Simulation summary

With r2SCAN, we obtain for AlFeTb (Amm2) a G-modulus of 52 GPa and a tensile modulus of 129 GPa. With HSE06 with spin-orbit coupling where it matters, averaged at 300 K, over all directions, we obtain for Ag2GeHgSTe3 (P1) (carriers: holes) an avg. m_h* at the HSE06 level of 0.46 m_0. Calculations on Ni2RaZn (Pmma) with r2SCAN yield a computed E_gap of 0.00 eV. Calculations on C4Nb3Zr (Cmmm) with r2SCAN yield a mean atomic volume of 11.7 Å^3/atom. Calculations on MgGa2SnN4 (I-42m) with the study of doping limits (r2SCAN, against HSE06's band edges) yield an n-type pinning energy below the CBM of 0.24 eV and a p-type doping limit above the VBM of 1.48 eV. Calculations on As6Ir7Mg4 (Im-3m) with r2SCAN yield a density ρ of 11.75 g/cc, a formation energy with respect to competing phases of 6 meV per atom, an atomization energy per atom of 4.85 eV/atom and a total density of states (TDOS) at E_F of 0.35 per eV per atom. Calculations on Ag2CdGeS4 (Pmn21) with r2SCAN+rVV10 yield an average surface energy γ_avg of the Wulff particle of 0.458 J/m^2. Calculations on Mn2Pd3 (I4/mmm) with r2SCAN yield a density ρ of 9.63 g/cc, a formation energy with respect to competing phases of 18 meV per atom, an atomization energy per atom of 4.23 eV/atom and a total density of states (TDOS) at E_F of 0.28 per eV per atom. Calculations on AsBe2Ge2P3 (C2) with r2SCAN yield a static relative permittivity ε_r screening a point charge of 11.1. Calculations on a (131) slab of γ-Fe2O6W with r2SCAN+U+rVV10 yield a surface energy σ of 1.22 J/m^2. With HSE06, we obtain for CSSc2 (R-3m) a net magnetic moment μ of 0.00 μ_B/atom. Calculations on AuTa (P4/mmm) with r2SCAN yield a mean atomic volume of 17.3 Å^3/atom. Calculations on TiMoN2 (Pmmn) with HSE06 yield an enthalpy of formation of -1.10 eV/atom. With r2SCAN, we obtain for Ho2FeAl8 (P4/mmm) (remark: 4f moments left out) a largest site-resolved magnetic moment of 1.66 Bohr magnetons, a magnetization of 0.00 T, an abs(P(E_F)) of 0.00 % and a min(E_non-FM) − E_FM of -111 meV per magnetic atom. Calculations on AgPd9Ta2 (P4/mmm) with r2SCAN yield a mean atomic volume of 15.3 Å^3/atom. Calculations on CdGa4Sb4Se (R3m) with the study of doping limits (r2SCAN, against HSE06's band edges) yield an n-type pinning energy below the CBM of -0.159 eV and a p-type doping limit above the VBM of -0.47 eV. With r2SCAN, we obtain for Ni4Zn3Si (P4/mmm) a computed E_gap of 0.00 eV. As measured, AlSb (F-43m) has a volume of 28.86 Å³/atom (diffraction). With r2SCAN+rVV10, we obtain for aluminum antimonide a mean atomic volume of 29.2 Å^3/atom. Calculations on a (101) slab of AlGe3Sr2 (Pnma) with r2SCAN yield a surface energy σ of 0.66 J/m^2. With r2SCAN, we obtain for a neutral O vacancy in Pb2Mg(BO3)2 (C2/m) a change in total cell magnetization due to one vacancy of 0.00 Bohr magnetons. Calculations on As7Ge8NiTe20 (Cm) with r2SCAN+rVV10 yield a K_0 of 35 GPa. With r2SCAN+rVV10, we obtain for As8CrGa31Sb24 (Cm) a K_0 of 59 GPa. With PBEsol, we obtain for ordered Hf0.5Ti1.5N (Amm2) a mean atomic volume of 12.8 Å^3/atom. Measurements on AgO2Sc (R-3m) find an optical gap of 3.8 eV (powder, diffuse reflectance). Calculations on delafossite AgO2Sc with HSE06 yield a computed E_gap of 3.51 eV. With HSE06, we obtain for strontium lanthanum gallate (P212121) a mean atomic volume of 14.8 Å^3/atom. Calculations on MnTaOF5·4H2O (P21) with r2SCAN+U+rVV10 yield a density ρ of 3.50 g/cc and a formation energy with respect to competing phases of 3 meV per atom. Calculations on Zr5Ge3 (P63/mcm) with r2SCAN+rVV10 yield a mean atomic volume of 19.7 Å^3/atom. Calculations on Ni16O32ScTi7 (P-43m) with HSE06 (remark: the magnetic order is undecided) yield a net magnetic moment μ of 0.02 μ_B/atom. With r2SCAN+rVV10, we obtain for InZr8 (I4/mmm) a K_0 of 96 GPa. With r2SCAN, we obtain for CoMgNi (Amm2) a mean atomic volume of 13.1 Å^3/atom. With r2SCAN, we obtain for Al2La2Sn (P4/mbm) a K_0 of 56 GPa. Calculations on ordered Mg0.4Hg0.6Se (I-4m2) with r2SCAN+rVV10 yield a relative area of the {001} form in the equilibrium morphology of 33.5 %.